DFT (r2SCAN) predicts that TaRu2 [Immm] has an atomic volume of 15.0 Å^3/atom.
r2SCAN+U+rVV10 gives La2MnInO6 [P21/c, #14] an atomic volume of 13.2 Å^3/atom.
DFT (PBE) predicts that CsBiF6 [Fm-3m] has an atomic volume of 32.1 Å^3/atom. As measured, CsBiF6 (R-3) has a volume of 18.78 Å³/atom (diffraction).
hybrid DFT (HSE06) predicts that Ca2TiTcO6 [P21/c] has an atomic volume of 11.3 Å^3/atom.
DFT (r2SCAN) predicts that Nb4Co8Ga3Si [Pm-3m, #221] has an atomic volume of 12.9 Å^3/atom.
r2SCAN+rVV10 gives KN3 [R-3m] an atomic volume of 16.0 Å^3/atom. When KN3 (I4/mcm) is measured, the volume is 16.62 Å³/atom (diffraction).
DFT (PBE) gives Cs5GdO3S [P1] an atomic volume of 35.0 Å^3/atom.
DFT (PBE) predicts that ThAu2 [P6/mmm, #191] has an atomic volume of 23.0 Å^3/atom. Experiment gives it a volume of 22.25 Å³/atom (diffraction).
r2SCAN+rVV10 predicts that RbKAu2Te2 [Amm2, #38] has an atomic volume of 35.5 Å^3/atom.
DFT (r2SCAN) predicts that Tc4CH [Cmcm, #63] has an atomic volume of 11.1 Å^3/atom.
r2SCAN+U gives MnHfO3 [Pna21, #33] an atomic volume of 11.8 Å^3/atom.
r2SCAN+rVV10 gives RuP3 [P-1, #2] an atomic volume of 15.2 Å^3/atom.
DFT (PBE) predicts that ScFe2Ge2 [Pbcm, #57] has an atomic volume of 14.4 Å^3/atom.
vdW-DF-cx predicts that TiAs2S5 [C2/m] (no spin) has an atomic volume of 20.6 Å^3/atom.
DFT (r2SCAN) predicts that U2TaC3 [R-3m] has an atomic volume of 13.4 Å^3/atom.
r2SCAN+rVV10 gives TaO2Cl (tantalum dioxide chloride) [Cmcm, #63] an atomic volume of 17.9 Å^3/atom.
DFT (r2SCAN) gives La2Hf2Ta2N5 [R-3m, #166] an atomic volume of 14.0 Å^3/atom.
r2SCAN+U predicts that MnMo2O7 [R-3m, #166] has an atomic volume of 22.0 Å^3/atom.
DFT (r2SCAN) gives Na2TeO3 [P21] an atomic volume of 14.7 Å^3/atom. Experiment gives Na2TeO3 (P21/c) a volume of 14.67 Å³/atom (diffraction).
DFT (r2SCAN) predicts that MgFeInS4 [Imma] has an atomic volume of 20.4 Å^3/atom.
DFT (PBE) predicts that PdPtAl [Pnma, #62] has an atomic volume of 14.8 Å^3/atom.
DFT (r2SCAN) predicts that Zr3Co5CuSn3 [P3m1, #156] has an atomic volume of 15.6 Å^3/atom.
DFT (PBE) gives KIr2S4 [P2/m] (no spin) an atomic volume of 23.3 Å^3/atom.
DFT (r2SCAN) gives Cs2MgF4 [I4/mmm, #139] an atomic volume of 18.4 Å^3/atom.
r2SCAN+rVV10 gives TlCaCl3 (thallium calcium chloride) [Pnma, #62] an atomic volume of 28.4 Å^3/atom.
r2SCAN+rVV10 gives RaMn2Bi2 [I4/mmm, #139] an atomic volume of 30.4 Å^3/atom.
DFT (r2SCAN) gives Zr6Ta3Mo2C9 [I4mm, #107] (spin-restricted) an atomic volume of 12.8 Å^3/atom.
DFT (r2SCAN) predicts that Pd2Be5B [R3m, #160] has an atomic volume of 9.6 Å^3/atom.
DFT (r2SCAN) gives FeAl (iron monoaluminide) [P4/mmm, #123] an atomic volume of 12.6 Å^3/atom. As measured, FeAl (Pm-3m) has a volume of 12.32 Å³/atom (diffraction).
DFT (PBE) predicts that CeIr2Si [I41/amd, #141] has an atomic volume of 18.5 Å^3/atom. Experimentally, it has a volume of 18.33 Å³/atom (293 K, diffraction).
r2SCAN+rVV10 predicts that Mn2MoO6 [P42/mnm] has an atomic volume of 10.3 Å^3/atom.
r2SCAN+U gives PbFe2O4 [R-3, #148] an atomic volume of 17.8 Å^3/atom.